[rSCAN] Cu3Sn in Pmmn: electronic density of states near the Fermi level (within about 0.2 eV) = 0.255 states/eV per atom
[PBE] K3NaCr2O8 in P-3m1, at 6 GPa: lowest zone-centre optic mode frequency (negative when imaginary) = 44.04 cm⁻¹
[PBEsol] Cd2SnCuO4 in Pmm2: computed VBM–CBM gap = 0.00 eV
[MACE-MPA-0+D3(BJ) (machine-learned potential)] CsAu3Se2 in P-3m1, -2.25% (10-10) biaxial strain: lowest zone-centre optic mode frequency (negative when imaginary) = 32.15 cm⁻¹
[PBE+D3(BJ)] chromium(II) iodide in P21, +1.5% (010) biaxial strain: computed VBM–CBM gap = 0.24 eV
[GFN1-xTB (tight binding)] boron nitride in P-6m2, -1% (0001) biaxial strain: cell volume per atom = 9.1 Å3/atom [measured: unstrained BN (F-43m): volume = 5.91 Å³/atom (diffraction)]
[PBE] TiSnS4 in Imma: lowest zone-centre optic mode frequency (negative when imaginary) = -141.8 cm⁻¹
[PBE] lead selenide, nanosheet, biaxial in-plane strain ε = +2.4%: CBM effective mass = 0.14 m0
[PBEsol] Ca2YInSe5 in Cmc21: calculated density = 4.997 g/cm3, mean NN distance = 2.747 Å, a-axis lattice constant = 4.054 Å, lattice parameter b = 17.58 Å, c = 12.66 Å, average distance from the Ca site to its 8 nearest neighbors = 3.145 Å
[revPBE] manganese ditelluride in Pa-3: electronic density of states near the Fermi level (within about 0.4 eV) = 0.617 states/eV per atom, spin polarisation near the Fermi level = -8.80 %, maximum site-projected spin moment = 3.438 μ_B [measured: ordered moment = 4.28 μB (for Mn, at 4 K)]
[PBEsol] germanium selenide, nanosheet (remark: doubtful: the k-points may have missed a band edge, or a crossing of bands): computed E_g^dir = 0.973 eV
[PBEsol] chromium nitride in I4/mmm: cell volume per atom = 8.4 Å3/atom [measured: CrN (Fm-3m): volume = 8.92 Å³/atom (diffraction)]
[PBE] AlSn in C2/m: a-axis lattice constant = 5.967 Å, lattice parameter b = 5.690 Å, c = 5.971 Å, calculated density = 5.188 g/cm3, mean NN distance = 2.821 Å, interaxial angle β in the conventional cell = 113.1 deg
[PBEsol] Pb5SSe2Te2 in R3m, -1.2% (0001) biaxial strain: strain energy per atom = 1.964 meV per atom, avg. in-plane stress (+ = tension) = -0.871 GPa
[PBEsol] BaCaTi2O6 in P4/mmm, +2.25% uniaxial strain along [100]: strain energy per atom = 4.551 meV per atom, uniaxial tensile stress (negative in compression) = 5.445 GPa
[MACE-MPA-0 (machine-learned potential)] Mn6Zn2BN in P4/mmm: cell volume per atom = 11.5 Å3/atom
[PBEsol] Sr2TiSnO6 in P4/mmm, at p = 9 GPa: volume change = -4.637 %
[PBEsol] Co2PtRuSi4 in Pm: calculated density = 8.629 g/cm3, mean NN distance = 2.303 Å, a-axis lattice constant = 5.419 Å, lattice parameter b = 3.059 Å, c = 6.111 Å, interaxial angle β in the conventional cell = 90.29 deg
[PBEsol] Ti4AlC2Sn in P-6m2: cell volume per atom = 14.1 Å3/atom
[r²SCAN] ordered Ta0.5Nb0.5N in P-6, uniaxial [0001] strain of +3%, laterally clamped: electronic density of states near the Fermi level (within about 0.4 eV) = 0.120 states/eV per atom
[LDA] ZnInAlS4 in I-4: E_form = -0.92 eV per atom
[PBEsol] GeSi5 in P2/m, at p = 1 GPa (remark: doubtful): CBM effective mass = 0.26 m0
[PBEsol] delta-HAlO2 in Pmn21: ΔE relative to Pa-3 = -136.5 meV per atom
[MACE-MPA-0 (machine-learned potential)] VSbO5 in Amm2 (remark: without LO-TO splitting): highest Γ-point phonon frequency = 857 cm⁻¹